Measurements on B4C (R-3m) find a refractive index of 3.19 (at 18500 nm). Within r2SCAN0, rhombohedral boron carbide (remark: of the electrons alone, at long wavelengths) is found to have a refractive index of 2.65 and a birefringence of 0.244.
Cs2CuCl4 (Pnma) was studied in vdW-DF-cx, where its isotropic shear modulus equals 4.89 GPa, its isotropic Young's modulus equals 13.1 GPa, its isotropic Poisson's ratio equals 0.335, its elastic constant C11 equals 23.4 GPa, its elastic constant C12 equals 5.5 GPa and its elastic constant C13 equals 10.2 GPa.
In experiments on Pd3Pb (Pm-3m), the formation enthalpy is -118 kJ/mol (give or take 0.032, by direct synthesis calorimetry). Within optB88-vdW, Pd3Pb (Pm-3m) is found to have a formation energy of -0.28 eV per atom.
spinel-type potassium tetracyanomercurate was studied in rVV10, where its calculated least direct gap equals 5.80 eV.
Measurements on Sb5O7I (P21/c) find an optical gap of 3.3 eV (2MC, single crystal, 298 K, optical absorption edge). Within HSE06 hybrid DFT, 2MC-Sb₅O₇I (lattice parameters and atomic positions from r2SCAN+rVV10) is found to have a calculated band gap of 3.55 eV.
Experiment gives Mg10Si3O14(OH)4 (Pnn2) a volume of 8.94 Å³/atom (diffraction). Within SCAN, Mg₁₀Si₃O₁₄(OH)₄ (#34) is found to have a volume of 8.8 Å³ per atom.
As measured, SrCd2Sb2 (P-3m1) has a volume of 30.04 Å³/atom (diffraction). SrCd₂Sb₂ (#164) was studied in BLYP, where its volume equals 33.6 Å³ per atom.
As measured, UO2 (Fm-3m) has a shear modulus of 83 GPa (uraninite, 298 K), a Young's modulus of 200 GPa (typical ceramic), a Poisson's ratio of 0.324 (fluorite, 296 K, Hill average of measured single-crystal constants, ultrasonic pulse), a C11 of 389 GPa (uraninite, 298 K) and a C12 of 119 GPa (uraninite, 298 K). UO₂ (uranium dioxide) (#225) was studied in DFT (PBE), where its isotropic shear modulus equals 87.5 GPa, its isotropic Young's modulus equals 229 GPa, its isotropic Poisson's ratio equals 0.309, its elastic constant C11 equals 372 GPa, its elastic constant C12 equals 114 GPa and its elastic constant C13 equals 114 GPa.